Compound, Symmetry, System, measured, Theory, Remark, Result
cubic W4GeC3, P-43m, -, -, r2SCAN, -, average DOS within approximately ±0.2 eV of the Fermi level 0.403 states/eV per atom
tetragonal NbGeSb, P4/nmm, -1.5% uniaxial strain parallel to [110], -, PBEsol, -, lattice parameter a 3.672 Å; unit-cell parameter c 8.227 Å; ρ 8.601 g/cm3; average nearest-neighbour interatomic distance 2.710 Å; min. Ge–1NN distance 2.576 Å; maximum first-shell bond length around germanium 2.727 Å
α-LiFeO2-type lithium indate, -, -1.2% (001) biaxial strain, -, PET-MAD-S 1.6 (machine-learned potential), without LO-TO splitting, highest Γ-point phonon frequency 601 cm^-1
rhombohedral ordered Ge0.875Si0.125, R3, -, -, LDA, -, average DOS within approximately ±0.2 eV of the Fermi level 0.171 states/eV per atom
orthorhombic Zr2LaKO6, Pmm2, fixed KLaTi2O6 cell, -, PBE, -, average nearest-neighbour interatomic distance 2.105 Å; mean distance d_avg of the 6 nearest atoms from the Zr site 1.999 Å
cubic Hf2SrBaO6, Fm-3m, +1% (111) biaxial strain, -, PET-MAD-S 1.6 (machine-learned potential), -, "strain-induced change in total energy 2.768 meV atom⁻¹; average in-plane normal stress (+ tensile, − compressive) 3.070 GPa"
trigonal lithium metaniobate, -, -, -, PBEsol, doubtful: it includes the strain energy of another functional's geometry, energy relative to the R-3c phase -25.77 meV atom⁻¹
ZrTa2Si6, C222, -0.8% biaxial strain in the (010) plane, -, SevenNet-l3i5 (machine-learned potential), -, "strain-induced change in total energy 2.218 meV atom⁻¹; average in-plane normal stress (+ tensile, − compressive) -2.937 GPa"
FeP, Pnma, on the lattice of FeAs, -, LDA, -, total magnetic moment per atom 0.0 μB per atom
tetragonal CuPtCo, I4mm, -, -, PBE, -, heat of formation 0.0 eV per atom
MgZn2S2Se, P3m1, -, -, PBEsol+D3(BJ), -, computed Eg^dir 1.846 eV
rhombohedral ordered Ge0.75Si0.25O2, R-3, -1% (10-10) biaxial strain, -, PET-MAD-S 1.6 (machine-learned potential), -, volume per atom 8 Å^3/atom
tetragonal SnHfPb2O6, P4/mmm, -, -, PBEsol, doubtful, harmonic mean of the directional hole effective masses 1.704 m_0
tetragonal CrSO6, P4mm, -, -, PET-OMAD-S (machine-learned potential), without LO-TO splitting, highest Γ-point phonon frequency 1230 cm^-1
monoclinic NaKH2S2, Pm, -1% (001) biaxial strain, -, r2SCAN, without LO-TO splitting, highest Γ-point phonon frequency 2650 cm^-1
orthorhombic Ge2Si, Imm2, under 2 GPa, -, PBEsol, -, lowest optical phonon frequency at Γ (imaginary shown as negative) 79.36 cm^-1
ordered InSe0.5S0.5, -, "2D form, biaxially strained in plane by -1.2%", -, PBE, -, strain-induced change in total energy 2.163 meV atom⁻¹; mean in-plane stress (σxx + σyy)/2 (negative in compression) -0.857 N/m
orthorhombic Ni2PdCo, Pmm2, -2.4% (010) biaxial strain, -, PBEsol, -, "average DOS within approximately ±0.2 eV of the Fermi level 1.361 states/eV per atom; Fermi-surface average of vF 2.287 10⁵ m/s; spin polarization ratio near the Fermi energy -77.89 %; largest local spin magnetic moment μ_spin 1.769 μB; average in-plane normal stress (+ tensile, − compressive) -10.84 GPa"
tetragonal ditungsten nitride (W2N), P42/mnm, -, -, PBEsol, -, average DOS within approximately ±0.2 eV of the Fermi level 0.617 states/eV per atom
tetragonal TaTiPb2O6, P4/mmm, +0.5% uniaxial strain parallel to [100], -, SevenNet-l3i5 (machine-learned potential), -, strain-induced change in total energy 0.255 meV atom⁻¹; uniaxial stress (tension positive) 1.230 GPa
tetragonal MnFe2, I4/mmm, -4.5% uniaxial strain parallel to [110], -, PBEsol, doubtful, total magnetic moment per atom 0.7 μB per atom
trigonal Ga2InLuO6, P-3m1, fixed ScInGa2O6 cell, -, HSEsol, -, computed Eg^dir 4.039 eV
cubic FeCaH3, Pm-3m, -, -, SevenNet-l3i5 (machine-learned potential), -, incompressibility 113 GPa
hexagonal GaLiGe, P63mc, +1% (0001) biaxial strain, unstrained GaLiGe (P63mc): volume 17.07 Å³/atom (diffraction), CHGNet 0.3.0 (machine-learned potential), -, volume per atom 18 Å^3/atom
monoclinic In3P2As, Cm, "Cm-ordered, unlike-pair fraction 44%", -, HSE06@PBE, -, computed Eg^dir 0.890 eV
ReWSSe3, -, "2D form, biaxially strained in plane by +1.5%", -, r2SCAN, -, average DOS within approximately ±0.2 eV of the Fermi level 0.444 states/eV per atom
rhombohedral ZrHf4C4N, R3m, -, -, MACE-MPA-0 (machine-learned potential), -, heat of formation -1.2 eV per atom
Co, Fm-3m, -, volume 11.13 Å³/atom (diffraction), PBEsol, -, volume per atom 10 Å^3/atom
CoNiCu, I4mm, "+2% biaxial strain in the (100) plane, other dimensions held", -, PBEsol, doubtful, strain-induced change in total energy 11.98 meV atom⁻¹
SnSi7, Cm, +4.5% uniaxial strain along [100], -, PBEsol, -, volume per atom 22 Å^3/atom
orthorhombic Cd2MgSSe2, Imm2, -1.2% (001) biaxial strain, -, PET-OMAD-S (machine-learned potential), -, lowest optical phonon frequency at Γ (imaginary shown as negative) 38.68 cm^-1
FeCoO2, P3m1, +0.75% uniaxial strain along [0001], -, vdW-DF-C09, -, average DOS within approximately ±0.4 eV of the Fermi level 1.077 states/eV per atom; spin polarization ratio near the Fermi energy -67.58 %; largest local spin magnetic moment μ_spin 3.624 μB